{"formula": "Sn3TeSe8", "sg": "R-3m, #166", "case": "+1.5% [11-20]/[0001] shear strain", "xc": "r2SCAN+D3(BJ)", "remark": "without LO-TO splitting", "highest zone-center phonon [cm-1]": 249}
{"formula": "LuAsO4", "sg": "I41/amd", "case": "at 6 GPa", "experiment": "LuAsO4 (I41/amd) at ambient pressure: highest zone-centre phonon 905 cm⁻¹ (polarised Raman)", "xc": "r2SCAN", "remark": "without LO-TO splitting", "highest zone-center phonon [cm-1]": 931}
{"formula": "TiAgCu4", "sg": "F-43m, #216", "xc": "PET-MAD-S 1.6 (machine-learned potential)", "remark": "without LO-TO splitting", "highest zone-center phonon [cm-1]": 361}
{"formula": "SrZnO2", "sg": "R-3m, #166", "case": "+2% biaxial strain parallel to (10-10)", "xc": "PBEsol", "remark": "without LO-TO splitting", "highest zone-center phonon [cm-1]": 735}
{"formula": "Hf4AlPb", "sg": "I422, #97", "xc": "HSE06", "remark": "without LO-TO splitting", "highest zone-center phonon [cm-1]": 366}
{"formula": "BaAu2O2", "sg": "I4_1/amd, #141", "xc": "HSE06", "remark": "without LO-TO splitting", "highest zone-center phonon [cm-1]": 545}
{"formula": "ordered Hg0.5Zn0.5S", "sg": "Pmn2_1, #31", "xc": "r2SCAN", "remark": "without LO-TO splitting", "highest zone-center phonon [cm-1]": 319}
{"formula": "Cs2SnCl2I2", "sg": "I4/mmm, #139", "xc": "HISS+SOC", "remark": "without LO-TO splitting", "highest zone-center phonon [cm-1]": 112}
{"formula": "Ca2N2S", "sg": "C2/c, #15", "case": "under uniaxial strain of +0.8% in the [010] direction", "xc": "PBEsol", "remark": "without LO-TO splitting", "highest zone-center phonon [cm-1]": 1577}
{"formula": "ordered Mg0.4Cd0.2Zn0.4Se", "sg": "Imm2, #44", "xc": "r2SCAN", "remark": "without LO-TO splitting", "highest zone-center phonon [cm-1]": 339}
{"formula": "AgSc2In", "sg": "Pmmm, #47", "xc": "MACE-MPA-0 (machine-learned potential)", "remark": "without LO-TO splitting", "highest zone-center phonon [cm-1]": 183}
{"formula": "CdLaCuGa2", "sg": "I-4m2", "xc": "MACE-MPA-0 (machine-learned potential)", "remark": "without LO-TO splitting", "highest zone-center phonon [cm-1]": 202}
{"formula": "Ti3PtN", "sg": "Pm-3m", "case": "on the lattice of Cr3PtN", "xc": "PBEsol", "remark": "without LO-TO splitting", "highest zone-center phonon [cm-1]": 939}
{"formula": "HfNbC", "sg": "R3m, #160", "xc": "PBEsol", "remark": "without LO-TO splitting", "highest zone-center phonon [cm-1]": 640}
{"formula": "LaF2Cl", "sg": "R-3m, #166", "xc": "r2SCAN+D3(BJ)", "remark": "without LO-TO splitting", "highest zone-center phonon [cm-1]": 384}
{"formula": "TaNb2W2Mo", "sg": "Cmmm, #65", "xc": "MACE-MPA-0 (machine-learned potential)", "remark": "without LO-TO splitting", "highest zone-center phonon [cm-1]": 224}
{"formula": "AuIrO2", "sg": "P6_3/mmc, #194", "xc": "LDA", "remark": "without LO-TO splitting", "highest zone-center phonon [cm-1]": 672}
{"formula": "Sn4Ge7Si", "sg": "P3m1, #156", "xc": "PBEsol", "remark": "without LO-TO splitting", "highest zone-center phonon [cm-1]": 351}
{"formula": "PbHgTeSe", "sg": "Cm", "xc": "PET-MAD-S 1.6 (machine-learned potential)", "remark": "without LO-TO splitting", "highest zone-center phonon [cm-1]": 167}
{"formula": "zinc-blende ZnSe", "sg": "F-43m", "case": "+3% uniaxial strain along [001]", "experiment": "unstrained ZnSe (zinc blende, F-43m): highest zone-centre phonon 205 cm⁻¹ (powder, 300 K, Raman scattering)", "xc": "r2SCAN", "remark": "without LO-TO splitting", "highest zone-center phonon [cm-1]": 203}
{"formula": "SrV2O6", "sg": "C2/m", "case": "+1.6% biaxial strain in the (010) plane", "xc": "r2SCAN+D3(BJ)", "remark": "without LO-TO splitting", "highest zone-center phonon [cm-1]": 933}
{"formula": "Mn2FeGe", "sg": "F-43m, #216", "xc": "r2SCAN", "remark": "without LO-TO splitting", "highest zone-center phonon [cm-1]": 285}
{"formula": "AgSr2Br5", "sg": "C2/c", "xc": "PBEsol", "remark": "without LO-TO splitting", "highest zone-center phonon [cm-1]": 147}
{"formula": "Ca3As2P", "sg": "P-62m, #189", "case": "under uniaxial strain of -1.5% in the [0001] direction", "xc": "PBEsol", "remark": "without LO-TO splitting", "highest zone-center phonon [cm-1]": 395}